Calculated properties

Within r2SCAN meta-GGA, Bi4V2O11 (P1) is found to have a mean atomic volume of 14.0 Å³/atom.
Na3Cu(CO3)(PO4) (P21/m) was studied in r2SCAN+U, where its mean atomic volume equals 11.4 Å³/atom. As measured, Na3Cu(CO3)(PO4) (P21/m) has a volume of 11.52 Å³/atom (300 K, diffraction).
Co1 Cu1 O3 (R-3, rhombohedral) was studied in r2SCAN+U, where its mean atomic volume equals 9.0 Å³/atom.
Within r2SCAN+U+rVV10, F6 Mg1 Mo1 (C2/m, monoclinic) is found to have a mean atomic volume of 12.5 Å³/atom.
In1 Nb2 Zn1 (P4/mmm, tetragonal) was studied in r2SCAN meta-GGA, where its mean atomic volume equals 17.7 Å³/atom.
Within r2SCAN meta-GGA, SrCoIn4 (Pmma) is found to have a mean atomic volume of 23.5 Å³/atom.
Within r2SCAN meta-GGA, Ag2 La5 Zn1 (I4/mcm, tetragonal) is found to have a mean atomic volume of 29.4 Å³/atom.
CaTcCl6 (C2/m) was studied in r2SCAN+rVV10, where its mean atomic volume equals 29.6 Å³/atom.
Within r2SCAN meta-GGA, Na8AmSi6O18 (R-3m) is found to have a mean atomic volume of 12.6 Å³/atom.
Br4 Ca1 V1 (C2/m, monoclinic) was studied in r2SCAN+U+rVV10, where its mean atomic volume equals 28.9 Å³/atom.
Within r2SCAN meta-GGA, Ag4Au5Al (P4/mmm) is found to have a mean atomic volume of 17.1 Å³/atom.
Pt1 Rh1 Ru1 Ta1 (Pmmm, orthorhombic) was studied in r2SCAN meta-GGA, where its mean atomic volume equals 14.7 Å³/atom.
Within r2SCAN+rVV10, Pm2TbIn3Se6 (C2/m) is found to have a mean atomic volume of 28.9 Å³/atom.
Cl18 Cs2 Nb6 Sr1 (R-3, rhombohedral) was studied in r2SCAN+rVV10, where its mean atomic volume equals 25.1 Å³/atom.
Ag2 Cs3 H1 O14 P4 (P-1, triclinic) was studied in r2SCAN meta-GGA, where its mean atomic volume equals 17.0 Å³/atom.
Within r2SCAN+U, Ca2 O7 U2 (P-1, triclinic) is found to have a mean atomic volume of 14.6 Å³/atom.
Ga1 Mn1 Pd2 (I4/mmm, tetragonal) was studied in r2SCAN meta-GGA, where its mean atomic volume equals 14.6 Å³/atom.
Within r2SCAN+U, Cs4Np3O10 (I4/mmm) is found to have a mean atomic volume of 18.6 Å³/atom.
Fe1 P1 Pd5 (P4/mmm, tetragonal) was studied in r2SCAN meta-GGA, where its mean atomic volume equals 14.7 Å³/atom.
Within r2SCAN meta-GGA, Ga7 In3 Sn2 (P2/m, monoclinic) is found to have a mean atomic volume of 22.8 Å³/atom.
Within r2SCAN meta-GGA, Ga3 Sn1 Sr2 Zn4 (P-4m2, tetragonal) is found to have a mean atomic volume of 21.1 Å³/atom.
Cd6 O8 Pb1 (Fm-3m, cubic) was studied in r2SCAN meta-GGA, where its mean atomic volume equals 13.9 Å³/atom.
GaPO4 (I-4) was studied in r2SCAN meta-GGA, where its mean atomic volume equals 14.9 Å³/atom. As measured, GaPO4 (P3121) has a volume of 12.60 Å³/atom (173 K, diffraction).
Within r2SCAN+U, Ag2 Mn3 O8 (C2/m, monoclinic) is found to have a mean atomic volume of 11.3 Å³/atom.
Within r2SCAN meta-GGA, BaSr4Pt (C2/c) is found to have a mean atomic volume of 49.4 Å³/atom.
Within r2SCAN meta-GGA, Pd12 Sn1 Y3 (P4/mmm, tetragonal) is found to have a mean atomic volume of 16.9 Å³/atom.
Within r2SCAN meta-GGA, Fe13 Mn3 (Amm2, orthorhombic) is found to have a mean atomic volume of 12.1 Å³/atom.
Within r2SCAN+rVV10, La2 Te4 Y1 (Imma, orthorhombic) is found to have a mean atomic volume of 35.6 Å³/atom.
Cl1 Cr1 Po1 (Pmmn, orthorhombic) was studied in r2SCAN+rVV10, where its mean atomic volume equals 25.9 Å³/atom.
Ag2 Au1 Ba8 (C2/m, monoclinic) was studied in r2SCAN meta-GGA, where its mean atomic volume equals 52.1 Å³/atom.
NaBaMnCl6 (C2) was studied in r2SCAN+U+rVV10, where its mean atomic volume equals 27.8 Å³/atom.
MgMnSnO4 (Imma) was studied in r2SCAN+U, where its mean atomic volume equals 12.2 Å³/atom.